ZrCu2Se3 (C2/m) by DFT (PBEsol) (remark: doubtful: the gap is so narrow that the bands may be inverted) => mean electron mass 0.89 electron masses
Al6Zn2Cu (P-62m) by DFT (PBEsol) => lowest optical phonon at the zone centre (negative if imaginary) 80.49 cm⁻¹
GaMnSi (I4/mmm) by hybrid DFT (HSE06) => energy of formation 0.28 eV per atom
TiNbCu (P4/nmm) by DFT (PBEsol) => energy of formation -0.09 eV per atom
FeN4 (P-1), -1% biaxial strain in the (001) plane by hybrid DFT (HSE06) => net moment 0.00 μB per atom
Al4Co3Pt (P4/mmm) by DFT (r2SCAN) => density of states within about 0.2 eV of the Fermi level 0.284 states/eV per atom
InHf2B2 (Cmmm) by DFT (PBEsol) => bulk modulus 125 GPa
Mn3CdN (Pm-3m) by PET-OMat-S (machine-learned potential) (remark: not the ground state) => lowest optical phonon at the zone centre (negative if imaginary) 157.2 cm⁻¹
Ca6Ni3Pd2Rh (Immm) by DFT (LDA) => volume 18.4 Å³ per atom
B33 NiTi (Cmcm) by r2SCAN+rVV10 => volume 13.4 Å³ per atom [lab value: NiTi (P21/m): volume 13.70 Å³/atom (diffraction)]
Ir2HfTi (P4/mmm) by MS1 => energy of formation -0.93 eV per atom
Ag2Ge2Si2As5P (P1) by DFT (PBEsol) => density of states within about 0.4 eV of the Fermi level 0.194 states/eV per atom, shear modulus (Hill average) 26.16 GPa, Young's modulus (Hill average) 69.79 GPa, highest zone-centre vibration of the computed cell 393.0 cm⁻¹, energy of mixing from AgGeSiP3 and AgGeSiAs3 in the Cm structure 5.269 meV/atom, Poisson's ratio (Hill average) 0.334